Within HSE03, GaInN₂ in P3m1 is found to have a calculated smallest valence-to-conduction band gap at the same k-point of 1.213 eV. As measured, In0.5Ga0.5N (alloy, wurtzite, P63mc) has a band gap of 1.75 eV (film, 295 K, optical absorption).

Within HSE03, Ge₂N₂O in Cmc2₁ (+3% biaxial strain in the (001) plane) is found to have a calculated smallest valence-to-conduction band gap at the same k-point of 3.305 eV.

Within LDA, TlF in Pm-3m is found to have a calculated smallest valence-to-conduction band gap at the same k-point of 1.335 eV.

MgBeO₂ in P3m1 (+1.5% uniaxial strain along [1-100], other dimensions held) was studied in GW (G₀W₀@PBE), where its calculated smallest valence-to-conduction band gap at the same k-point equals 6.877 eV.

Li₄TiO₄ in Cmcm (+4.5% shear strain between [001] and [010]) was studied in HSE06, where its calculated smallest valence-to-conduction band gap at the same k-point equals 6.490 eV.

Within LDA, AlB₃N₃Sb in Imm2 is found to have a calculated smallest valence-to-conduction band gap at the same k-point of 1.667 eV.

CaBaTi2O6 in Pmm2 was studied in r2SCAN+rVV10, where its calculated smallest valence-to-conduction band gap at the same k-point equals 2.811 eV.

Within HSE06@PBE, GeSi₃O₈ in Cmmm is found to have a calculated smallest valence-to-conduction band gap at the same k-point of 5.565 eV.

PF5 in P63/mmc (+4.5% shear strain between [1-100] and [0001]) was studied in GLLB-SC, where its calculated smallest valence-to-conduction band gap at the same k-point equals 12.78 eV.

SrHfCO in R3m (-2.4% biaxial strain in the (0001) plane) was studied in r2SCAN+rVV10, where its calculated smallest valence-to-conduction band gap at the same k-point equals 0.934 eV.

HfSi₂N₄ in I-42d was studied in LDA, where its calculated smallest valence-to-conduction band gap at the same k-point equals 3.501 eV.

sinoite (Si₂N₂O) was studied in PBE, where its calculated smallest valence-to-conduction band gap at the same k-point equals 4.881 eV.

ScAlN₂ in P3m1 was studied in GW (G₀W₀@PBE), where its calculated smallest valence-to-conduction band gap at the same k-point equals 4.538 eV.

cubic antiperovskite Ca₃NBi was studied in PBE0@PBE, where its calculated smallest valence-to-conduction band gap at the same k-point equals 1.919 eV.

Within PBEsol, Ge₂SiN₄ in Cc (+0.75% biaxial strain in the (001) plane) is found to have a calculated smallest valence-to-conduction band gap at the same k-point of 2.554 eV.

Li₂NaSb in Fm-3m (on the lattice of Li2NaBi) was studied in PBE, where its calculated smallest valence-to-conduction band gap at the same k-point equals 1.702 eV.

A two-dimensional crystal of Hf₂Pt₂Se₃S₅ (+1.5% biaxial strain in its plane) was studied in PBEsol, where its calculated smallest valence-to-conduction band gap at the same k-point equals 1.268 eV.

Within HSEsol, Al₂B₄N₃P₃ in Amm2 is found to have a calculated smallest valence-to-conduction band gap at the same k-point of 1.922 eV.

A sheet of Mo2Te3S was studied in HSE06@PBE, where its calculated smallest valence-to-conduction band gap at the same k-point equals 1.649 eV.

Within HSEsol, Na₁₂Au₂CuAgO₈ in Amm2 (-2% biaxial strain in the (001) plane) is found to have a calculated smallest valence-to-conduction band gap at the same k-point of 2.994 eV.

HfTi3O8 in C2/m (+1.6% uniaxial strain along [001]) was studied in PBEsol, where its calculated smallest valence-to-conduction band gap at the same k-point equals 1.895 eV.

γ-Li₃AsO₄ (+1.5% biaxial strain in the (001) plane, other dimensions held) was studied in PBE, where its calculated smallest valence-to-conduction band gap at the same k-point equals 4.061 eV.

Within PBEsol0, orthorhombic perovskite BaPbO₃ (started as Imma) is found to have a calculated smallest valence-to-conduction band gap at the same k-point of 1.289 eV.

luzonite Ga3AlAs4 in P-43m (-1.2% biaxial strain in the (001) plane) was studied in r²SCAN, where its calculated smallest valence-to-conduction band gap at the same k-point equals 1.354 eV. When Ga0.75Al0.25As (alloy, F-43m) is measured, the band gap is 1.81 eV (film, 300 K, direct, reflectivity).